{"compound": "BaO2", "space_group": "Immm, No. 71", "method": "r²SCAN", "remark": "without LO-TO splitting", "highest zone-center phonon frequency [cm-1]": 870, "lab value": "BaO2 (I4/mmm): highest zone-centre phonon = 843 cm⁻¹ (powder, Raman)"}